[HSE06@PBE] stibnite Sb2S3 (space group Pnma), sheet, 2 layers: ionization potential = 5.84 eV
[r2SCAN] RaAs2O6 (11-20) surface (space group P-31m, trigonal), 9.9-Å-thick slab: ionization potential = 7.06 eV
[r2SCAN+D3(BJ)] LiInI4O12 (space group P-1), sheet, 1 layer: ionization potential = 7.26 eV
[r2SCAN] LiCaSb (001) surface (space group Pnma, orthorhombic), 16.4-Å-thick slab: ionization potential = 2.79 eV
[optPBE-vdW] WMo4Se10 (space group Cm, monoclinic), atomically thin sheet, 1L: ionization potential = 5.52 eV
[optB88-vdW] CdZn4Se2Te3 (010) surface (space group Cm, monoclinic), 4.2-Å-thick slab: ionization potential = 5.70 eV
[PBEsol] InGa4P5 (11-20) surface (space group R3m, rhombohedral), 3.9-Å-thick slab: ionization potential = 5.56 eV
[LDA] In2Ga3AsSb4 (space group Imm2), (010) surface, 8.8 Å film: ionization potential = 4.60 eV
[MS-PBEl] PbCd3Se2Te2 (010) surface (space group Amm2, orthorhombic), 5.0-Å-thick slab: ionization potential = 5.07 eV
[r2SCAN+D4] CaAl2Te4 (space group P4/nbm), (100) surface, 4.0 Å film: ionization potential = 5.72 eV
[WC] CdZn4S2Te3 (010) surface (space group Cm, monoclinic), 8.3-Å-thick slab: ionization potential = 5.56 eV
[rVV10] ZrSe2 (space group R-3m, rhombohedral), atomically thin sheet, 3 monolayers: ionization potential = 5.71 eV; vs experiment: ZrSe2 (P-3m1): ionisation energy 6.12 eV (single crystal, (001) face, photoemission)
[HSE06+D3] Sn5S2Se8 (space group C2/m), sheet, 1 layer: ionization potential = 6.63 eV
[r2SCAN-L] CsAsF4 (100) surface (space group C2, monoclinic), 15.2-Å-thick slab: ionization potential = 6.77 eV
[PBEsol] Cs2NaMnH6 (11-20) surface (space group P-3m1, trigonal), 6.2-Å-thick slab: ionization potential = 1.70 eV
[r2SCAN] BaInAlTe4 (space group P4/nbm), (101) surface, 8.1 Å film: ionization potential = 5.42 eV